compound & symmetry & system & observed & method & remark & atomic volume [Å³ per atom] \\
\hline
CaRuCuSi$_{2}$ & No. 119 & - & - & OFR2 & - & 16.1 \\
Ti$_{2}$MnPt$_{2}$CuAl$_{2}$ & No. 115 & - & - & HSEsol & - & 13.6 \\
Ca4TiN4 & P-1 & - & volume 15.77 Å³/atom (diffraction) & MACE-MPA-0 (machine-learned potential) & - & 15.9 \\
Cd5ZnS2Te4 & Cm & +3% biaxial strain in the (001) plane & - & DFT (PBEsol) & - & 30.8 \\
ZrRu$_{2}$N & No. 129 & - & - & hybrid DFT (HSE06) & doubtful & 13.0 \\
Pt$_{3}$IrGe$_{4}$ & No. 12 & - & - & DFT (r2SCAN) & - & 16.6 \\
BaMg2P2O8 & P-3 & - & - & DFT (PBEsol) & - & 15.2 \\
In2ZrSe3 & P21/m & +1.2% biaxial strain in the (010) plane & - & rev-vdW-DF2 & - & 27.7 \\
KTaO3 & Pm-3m & -1% biaxial strain in the (110) plane & unstrained KTaO3 (Pm-3m): volume 12.69 Å³/atom (298 K, diffraction) & DFT (PBEsol) & - & 12.5 \\
vanadium metal (V) & No. 229 & -1% (111) biaxial strain & unstrained V (Im-3m): volume 13.82 Å³/atom (diffraction) & DFT (r2SCAN) & - & 13.2 \\
ZrTiSe$_{4}$ & No. 10 & -1% (001) biaxial strain & unstrained ZrTiSe4 (P2/m): volume 23.13 Å³/atom (diffraction) & HSE06+D3(BJ) & - & 21.6 \\
titanium trisulphide (TiS$_{3}$) & No. 63 & - & TiS3 (P21/m): volume 18.12 Å³/atom (293 K, diffraction) & GFN1-xTB (tight binding) & doubtful: it relaxed to a cell whose proportions differ from the given one's by over 8% & 16.2 \\
Hf$_{5}$CN$_{4}$ & No. 166 & - & - & DFT (PBEsol) & - & 11.6 \\
rock-salt gallium(II) telluride & - & - & GaTe (C2/m): volume 29.94 Å³/atom (diffraction) & MS-B86bl & - & 24.9 \\
LaIrSbO$_{6}$ & No. 149 & -3% (0001) biaxial strain & - & MACE-MPA-0 (machine-learned potential) & - & 13.9 \\
BiTiF$_{6}$ & No. 148 & - & - & DFT (r2SCAN) & - & 15.5 \\
TaMoW$_{2}$ & No. 225 & - & - & DFT (r2SCAN) & - & 16.3 \\
AgMn$_{2}$GaSe$_{4}$ & No. 121 & - & - & DFT (PBEsol) & not the ground state & 24.3 \\
Lu$_{2}$Co$_{3}$NiSi$_{4}$ & No. 72 & ordered, space group Ibam, 25% unlike pairs & - & DFT (r2SCAN) & - & 14.0 \\
Nb$_{2}$MoRu & No. 123 & - & - & DFT (r2SCAN) & - & 16.3 \\
Zr$_{2}$CrAg & No. 123 & +1% (001) biaxial strain & - & DFT (r2SCAN) & - & 18.6 \\
CaCoSb$_{2}$ & No. 129 & - & - & MACE-MPA-0 (machine-learned potential) & - & 23.7 \\
In$_{3}$Al$_{3}$P$_{5}$Sb & No. 156 & -1.5% (10$\bar{1}$0) biaxial strain & - & DFT (PBEsol) & - & 23.7 \\
CsScCdCl$_{6}$ & No. 149 & - & - & DFT (PBEsol) & - & 32.5 \\
PdTlSe & C2/m & - & - & PET-OMat-S (machine-learned potential) & - & 26.3 \\
LiRhSe$_{2}$ & No. 164 & under 8 GPa pressure & - & DFT (PBEsol) & - & 15.7 \\
RhAu$_{3}$Cu$_{4}$ & No. 139 & - & - & DFT (LDA) & - & 13.3 \\
V$_{3}$GaC & No. 221 & - & - & TPSS & - & 12.5 \\
Sc$_{4}$CuAuAg$_{6}$ & No. 107 & - & - & vdW-DF3-opt1 & - & 17.7 \\
Pb$_{4}$ZnTe$_{5}$ & No. 12 & - & - & DFT (PBEsol) & - & 31.1 \\
TaV$_{2}$C & No. 63 & - & - & DFT (PBEsol) & - & 11.6 \\
Zn5In2S8 & I-4m2 & +0.8% uniaxial strain along [110] & - & PET-OMat-S+D3(BJ) (machine-learned potential) & - & 21.4 \\